First-principles data

Formula, Space group, System, Functional, Remark, Result, experiment
monoclinic B₄AsP₃, No. 8, -, PET-OMAD-S (machine-learned potential), -, modulus of rigidity (Hill average) 126.3 GPa; aggregate Young's modulus Y (VRH) 297.1 GPa; max. Γ phonon freq. (computed cell) 768.7 cm^-1; ΔH_mix relative to BP (P63mc) and BAs (P63mc) 13.15 meV atom⁻¹; Voigt-Reuss-Hill Poisson ratio ν_VRH 0.176; empirically estimated Vickers hardness 19.07 GPa, -
monoclinic Al₂SSeTe, No. 8, -, DFT-PBEsol, doubtful, static ε_r 9.5, -
tetragonal ZrZnIn₂, No. 123, at a pressure of 1.5 GPa, LDA (VWN), -, DOS within ~0.2 eV of E_F 0.276 states/eV per atom; mean Fermi velocity ⟨v_F⟩ 8.145 10⁵ m/s, -
trigonal GeHf₂C₃, No. 156, -, MACE-MPA-0 (machine-learned potential), -, V/N 14.7 Å^3/atom, -
HfZrZn2, P4/mmm, -, PBEsol+SOC, -, DOS within ~0.2 eV of E_F 0.251 states/eV per atom; mean Fermi velocity ⟨v_F⟩ 3.081 10⁵ m/s, -
β-InSe, -, -, DFT (LDA), -, calculated band gap 0.30 eV, "band gap = 1.34 eV (single crystal, 17 K, optical absorption edge)"
tetragonal LaRh₂P₂, No. 139, -, DFT-r2SCAN, -, calculated band gap 0.00 eV, -
tetragonal CsRbCd₂P₂, No. 99, -, r2SCAN+D4+SOC, -, V/N 28.5 Å^3/atom, -